Computed values

Formula  Symmetry  Case  Method  Calculated direct band gap [eV]  experiment
Mg₄H₂O₅  P3̄m1, trigonal  +1.5% uniaxial strain along [1-100]  GW (G0W0@PBE)  6.834  -
AlGaN₂  P3m1, trigonal  -  HSE  4.007  -
Cd2ZnS2Se  Imm2  +3% uniaxial strain along [100]  GGA-PBEsol  0.986  -
Ti₂BiKO₆  P4/mmm, tetragonal  at 10 GPa  GW (G0W0@PBEsol)  3.883  K0.5Bi0.5TiO3 (alloy, P4mm) at ambient pressure: optical gap = 3.01 eV (ceramic, direct-gap Tauc plot, UV-visible Tauc plot)
VTaO₅  P2₁/m, monoclinic  -  HSE  3.195  -
wurtzite gallium(III) phosphide  P6₃mc, hexagonal  -  GGA-PBE  1.288  GaP (P63mc): band gap = 2.19 eV (nanostructure, film, 10 K, photoluminescence excitation)
Na₃AsSe₃  P2₁3, cubic  +1.2% biaxial strain in the (001) plane  HSE03  2.711  -
NbTa₃O₁₀  Pm, monoclinic  -2.4% biaxial strain in the (010) plane  GGA-PBE  2.268  -
PbMg4Se5  Imm2  -  HSE06@PBE  2.290  -
Pb₄S₂SeTe  Pmm2, orthorhombic  at 1 GPa  PBE0@PBE  1.198  -
GeSb₂Se₂Te₂  -  nanosheet, -0.75% biaxial strain in its plane  HSE06@PBE  1.071  -
Zn₂SnMgO₄  P4̄2m, tetragonal  +0.8% uniaxial strain along [001]  GGA-PBE  0.980  -